Simulation summary

Tl3CaCdTa3O14 (C2/c); G0W0 from r²SCAN; computed E$_g$^QP (G₀W₀): 2.82 eV
Na$_2$CdSnSe$_4$ (I$\bar{4}$); hybrid DFT (HSE06); computed smallest direct gap: 2.26 eV
NaMn$_5$Al$_4$Si$_5$O$_{20}$(AsO$_4$) (I$\bar{4}$c2); r²SCAN+U (remark: the magnetic order is undecided); net spin moment: 0.1 μB/atom
BaYS2 (R-3m); DFT (r2SCAN); volume: 26 A^3/atom
LaWB$_4$ (Pbam), (211) face; r²SCAN+rVV10; surface energy per unit area: 2.5 J/m2
Cu$_2$W$_4$O$_{13}$ (P$\bar{1}$); hybrid DFT (HSE06); computed VBM–CBM gap: 1.6 eV
FeRhPt$_4$ (P2/m); DFT (r2SCAN); volume: 15 A^3/atom
LiScZr11O23 (P1); hybrid DFT (HSE06); computed VBM–CBM gap: 2.1 eV
GaSb$_2$S$_4$Cl (P2$_1$/m); r²SCAN+rVV10; formation enthalpy: -0.6 eV per atom
GaBO$_3$ (gallium orthoborate) (P6$_3$22); hybrid DFT (HSE06); volume: 9 A^3/atom [lab value: GaBO3 (R-3c): volume 8.53 Å³/atom (100 K, diffraction)]
BiZn2Ta3O12 (P-421m), compare: mixture; DFT (LDA); volume V calculated within the local density approximation (LDA): 11.47 A^3/atom; E$_{form}$ calculated within the LDA: -2.424 eV per atom
Sn$_2$OI$_2$ (C2/m); HSE06+D3; computed smallest direct gap: 1.90 eV; computed fundamental gap including spin–orbit effects: 1.71 eV; mass per unit volume: 5.57 g/cm3; energy relative to the most stable decomposition products: 38 meV atom⁻¹
Hg2GeTe4 (I-4), (102) surface; r²SCAN+rVV10; surface energy per unit area: 0.4 J/m2
HoInS$_2$ (R$\bar{3}$m); r²SCAN+rVV10; compression modulus: 50 GPa
Mg$_2$Sc$_7$InTiTe$_{14}$Se$_2$ (R3m); r²SCAN+rVV10; mass per unit volume: 5.01 g/cm3; energy relative to the most stable decomposition products: 50 meV atom⁻¹; cohesive energy E$_c$: 4.22 eV per atom
Ba$_3$Pd$_2$ (Pnnm), (010) face; DFT (r2SCAN); surface energy per unit area: 0.3 J/m2
Sb2Te3 (C2/m); r²SCAN+D4; mass per unit volume: 6.19 g/cm3; energy relative to the most stable decomposition products: -32 meV atom⁻¹ [lab value: Sb2Te3 (R-3m): density 6.5 g/cm³ (300 K)]
CaBAsO$_5$ (P3$_1$); DFT (r2SCAN); net spin moment: 0.0 μB/atom
ordered Ba$_{0.5}$Ca$_{0.5}$YF$_5$ (Cmc2$_1$); hybrid DFT (HSE06); computed VBM–CBM gap: 9.0 eV
CsCuTeS$_3$ (P2$_1$3); r²SCAN+rVV10; volume: 30 A^3/atom
Mg3Hf4Co4Cu3Sb7 (Imm2), (010) surface, no spin; DFT (r2SCAN) (remark: may be polar); surface energy per unit area: 0.9 J/m2
Zr3SiO8 (I-42m), interstitial H; r²SCAN, against HSE06's band edges; donor level below the CBM: 1.50 eV; depth of the defect's deepest level from the nearer band edge: 1.50 eV; E$_A$ − E$_V$: 4.15 eV; formation energy of interstitial H⁺ with the Fermi level at the valence band maximum (H$_2$ gas reference): -1.67 eV
Hg$_2$(HF)(OH)$_2$F$_2$ (P2$_1$); DD-r²SCANH with spin-orbit coupling; offset of the lowest direct gap above the band gap computed with DD-r²SCANH: 0.00 eV
La2SnTe (R-3m), (10-14) surface; DFT (r2SCAN); surface energy per unit area: 0.5 J/m2